Simulation summary

Hf<sub>3</sub>N<sub>4</sub> [C2/m, No. 12] / SevenNet-l3i5 (machine-learned potential) / average volume per atom: 13 A^3/atom; vs measured: Hf3N4 (I-43d): volume = 10.75 Å³/atom (diffraction)
LiGaO2 [I-42d] / r²SCAN / average volume per atom: 11 A^3/atom; vs measured: LiGaO2 (Pna21): volume = 10.75 Å³/atom (diffraction)
Sn<sub>2</sub>Se<sub>3</sub> [R-3m, No. 166] / rVV10 / DOS within ~0.2 eV of E<sub>F</sub>: 0.465 states/eV per atom / shear modulus (VRH average): 8.25 GPa / VRH Young's modulus: 23.22 GPa / C<sub>11</sub>: 69.53 GPa / C<sub>12</sub>: 34.95 GPa / C<sub>13</sub>: 32.05 GPa
KRhSe<sub>2</sub> [R-3m, No. 166] / PBEsol / m<sub>e</sub>*: 0.29 m₀
CaZrO<sub>3</sub> [R3c, No. 161] / LMBJ / computed minimum direct energy gap: 5.584 eV
ScInAlN<sub>3</sub> [P3m1, No. 156], under uniaxial strain of -0.75% in the [1-100] direction / r²SCAN / unit cell dimension a: 3.114 Å / lattice parameter c: 7.653 Å / ρ<sub>calc</sub>: 5.883 g/cm3 / average nearest-neighbor distance: 2.163 Å / minimum first-shell distance around Al: 2.093 Å / first-shell Al bond distance (max.): 2.138 Å
SnMo<sub>3</sub>Se<sub>2</sub>Te<sub>6</sub> [P3m1, No. 156] / r²SCAN+rVV10 / computed VBM–CBM gap: 0.0 eV
TiNbZn<sub>2</sub> [P4/mmm, No. 123], under uniaxial strain of -2% in the [100] direction / PET-MAD-S 1.6 (machine-learned potential) / average volume per atom: 15 A^3/atom
MgZn<sub>3</sub>Ge<sub>2</sub>O<sub>8</sub> [R-3m, No. 166] / SevenNet-l3i5 (machine-learned potential) / formation energy per atom: -1.7 eV per atom
TaIrGe [F-43m], +1.6% biaxial strain in the (110) plane / PBEsol / computed minimum direct energy gap: 1.373 eV
AlSe [R-3m, No. 166], keeping the AlTe lattice / r²SCAN+D3(BJ) / computed minimum direct energy gap: 1.063 eV
Mg<sub>2</sub>SiO<sub>4</sub> [Fddd, No. 70] / r²SCAN+D3(BJ)-ATM / computed minimum direct energy gap: 5.197 eV; vs measured: Mg2SiO4 (forsterite, Pnma): band gap = 8.4 eV (single crystal)
ZrMg<sub>2</sub>Ga [I4/mmm, No. 139] / PBEsol (remark: without LO-TO splitting) / maximum zone-center phonon frequency (no LO-TO splitting): 311 cm^-1
ScBiS<sub>3</sub> [R3c, No. 161] / PBEsol / harmonic mean of the directional hole effective masses: 0.932 m₀ / shear modulus (VRH average): 25.01 GPa / VRH Young's modulus: 66.72 GPa / C<sub>11</sub>: 104.4 GPa / C<sub>12</sub>: 60.19 GPa
Sn2SeS3 [R-3m] / mBEEF / computed VBM–CBM gap: 1.3 eV
HfZrSn2Se8 [I-4m2] / HSE06 / computed minimum direct energy gap: 1.005 eV
LiNaZnS<sub>2</sub> [C2/c, No. 15] / optPBE-vdW / computed minimum direct energy gap: 2.747 eV; vs measured: LiNaZnS2 (alloy, P-3m1): band gap = 3.41 eV (UV-Vis transmission)
Hf2Zr3Cu [P4/mmm] / HSE06 (remark: doubtful: it includes the strain energy of another functional's geometry) / formation energy per atom: 0.0 eV per atom
HfTiGe2O8 [I-4] / r²SCAN / total (electronic + ionic) dielectric constant: 23
BaHfN<sub>2</sub> [P4/nmm, No. 129] / SCAN / average volume per atom: 18 A^3/atom
Ca<sub>4</sub>AsSbO [I4mm, No. 107], +0.8% isotropic strain within the (100) plane / r²SCAN / average volume per atom: 25 A^3/atom
MgAuAl<sub>4</sub> [C2/m, No. 12] / HISS+SOC / DOS within ~0.2 eV of E<sub>F</sub>: 0.272 states/eV per atom
ordered ScGa<sub>0.5</sub>Al<sub>0.5</sub> [Fm-3m, No. 225] / MS-B86bl / average volume per atom: 19 A^3/atom
Ca<sub>3</sub>Cu<sub>2</sub>Zn<sub>2</sub>P<sub>4</sub> [P-3m1, No. 164], under uniaxial strain of -4.5% in the [0001] direction, other dimensions fixed / PBEsol (remark: without LO-TO splitting) / maximum zone-center phonon frequency (no LO-TO splitting): 330 cm^-1
ordered Mg<sub>0.25</sub>Zn<sub>0.75</sub>O [P-4m2, No. 115] / vdW-DF2 (remark: without LO-TO splitting) / maximum zone-center phonon frequency (no LO-TO splitting): 568 cm^-1
In<sub>2</sub>Ga<sub>3</sub>AsBi<sub>4</sub> [R3m, No. 160] / r²SCAN / computed VBM–CBM gap: 0.0 eV
VFe<sub>4</sub>Pd [F-43m, No. 216] / r²SCAN+rVV10 (remark: doubtful) / DOS within ~0.2 eV of E<sub>F</sub>: 0.589 states/eV per atom / spin polarisation near the Fermi level: -54.85 % / maximum local spin moment: 2.736 μB
Mg<sub>9</sub>InAl<sub>2</sub> [P4/mmm, No. 123] / r²SCAN / ρ<sub>calc</sub>: 2.541 g/cm3 / average nearest-neighbor distance: 3.074 Å / unit cell dimension a: 4.379 Å / lattice parameter c: 13.21 Å / mean Al-site bond distance (CN = 12): 3.082 Å
Pd<sub>2</sub>Ni<sub>4</sub>ZnCd<sub>5</sub> [I4/mmm, No. 139] / optB88-vdW / average volume per atom: 16 A^3/atom
layered hexagonal MgMoN<sub>2</sub>, under biaxial strain of +2.4% in the (11-20) plane, other dimensions fixed / SCAN / strain energy per atom: 21.26 meV per atom / mean in-plane stress σ<sub>∥</sub> (positive = tensile): 14.11 GPa
NbMoSSe<sub>3</sub> [P3m1, No. 156] / rVV10 (remark: without LO-TO splitting) / maximum zone-center phonon frequency (no LO-TO splitting): 361 cm^-1
PtNiCu<sub>2</sub> [I4/mmm, No. 139] / PET-OMat-S (machine-learned potential) / lowest zone-center optical phonon frequency (negative if imaginary): 130.8 cm^-1